Calculated properties

PBE+D3(BJ) predicts that Sb2GaP2As [I-4m2] has a volume of 26 Å³/atom.

PW91 gives MgZnO2 [P-4m2] a volume of 12 Å³/atom.

PBEsol gives beta-Sn [I4_1/amd] (biaxially strained by -0.8% in the (001) plane) a volume of 27 Å³/atom. Experimentally, unstrained Sn (I41/amd) has a volume of 27.06 Å³/atom (298 K, diffraction).

rSCAN gives rock salt RbBr [Fm-3m] a volume of 41 Å³/atom. As measured, RbBr (Fm-3m) has a volume of 40.65 Å³/atom (diffraction).

PBEsol gives CsI (cesium iodide) [Fm-3m] a volume of 56 Å³/atom. In the lab, CsI (Pm-3m) shows a volume of 47.62 Å³/atom (diffraction).

PBE+D3(BJ) predicts that ordered Ga0.5Al0.5N [R3m] has a volume of 11 Å³/atom.

PBEsol predicts that half-Heusler ScNiSb [F-43m] (at 10 GPa) has a volume of 17 Å³/atom.

PBE gives hexagonal LiO [P6_3/mmc] a volume of 8 Å³/atom. Experiment gives it a volume of 8.37 Å³/atom (diffraction).

LDA gives ZrPd2 [I4/mmm] a volume of 16 Å³/atom.

PBEsol predicts that antifluorite Na2Te has a volume of 32 Å³/atom. Experimentally, Na2Te (Fm-3m) has a volume of 32.42 Å³/atom (diffraction).

PBEsol gives Nb [Im-3m] a volume of 17 Å³/atom. Experiment gives it a volume of 18.56 Å³/atom (diffraction).

LDA gives B3 BeTe a volume of 21 Å³/atom.

PET-OMAD-S (machine-learned potential) predicts that Pt2TeS [Fmmm] has a volume of 22 Å³/atom.

PET-OMAD-S (machine-learned potential) predicts that LiBaAs [P-6m2] (at 0.5 GPa) has a volume of 26 Å³/atom.

PET-OMAD-S (machine-learned potential) predicts that MgS2 [Pa-3] has a volume of 19 Å³/atom.

PBE gives rock salt TaC (external pressure of 15 GPa) a volume of 11 Å³/atom. In the lab, TaC (Fm-3m) at ambient pressure shows a volume of 11.04 Å³/atom (diffraction).

PET-OMat-S (machine-learned potential) predicts that LiBSiO4 [I-4] (external pressure of 10 GPa) has a volume of 9 Å³/atom. In experiments on LiBSiO4 (I-4) at ambient pressure, the volume is 9.29 Å³/atom (diffraction).

r2SCAN predicts that C54 TiSi2 [Fddd] has a volume of 14 Å³/atom. Experimentally, it has a volume of 14.14 Å³/atom (diffraction).

PBEsol gives CsCl-type RuSi [Pm-3m] (+1.5% uniaxial strain along [110]) a volume of 12 Å³/atom.

PBEsol gives Mo2GeSi [Fm-3m] a volume of 14 Å³/atom.

PBEsol gives sphalerite ZnTe a volume of 28 Å³/atom. As measured, it has a volume of 28.22 Å³/atom (diffraction).

PBE+D3 predicts that wurtzite BP has a volume of 12 Å³/atom. Experimentally, BP (F-43m) has a volume of 11.77 Å³/atom (diffraction).

r2SCAN predicts that Ag [Fm-3m] has a volume of 17 Å³/atom. Experiment gives it a volume of 16.87 Å³/atom (diffraction).

r2SCAN predicts that Na3LiCl4 [Pm-3m] has a volume of 21 Å³/atom.